cubic perovskite rubidium calcium hydride, +0.8% (001) biaxial strain by HSE03 -> volume per atom 18.8 Å3/atom; vs lab value: unstrained RbCaH3 (Pm-3m): volume = 18.80 Å³/atom (diffraction)
LN-type zinc tin trioxide, -0.75% (11-20) biaxial strain by HSE06 -> εzz (z normal to the (11-20) plane) 0.631 %
Cs2KTbCl6 (Fm-3m) by PBEsol+SOC -> largest atomic spin magnetic moment 5.721 Bohr magnetons, magnitude of the largest atomic orbital magnetic moment 1.335 Bohr magnetons
SrCaMg4O6 (C2/m), +1.5% biaxial strain in the (001) plane by PBEsol -> E_strain 4.153 meV per atom, average in-plane normal stress (+ tensile, − compressive) 3.897 GPa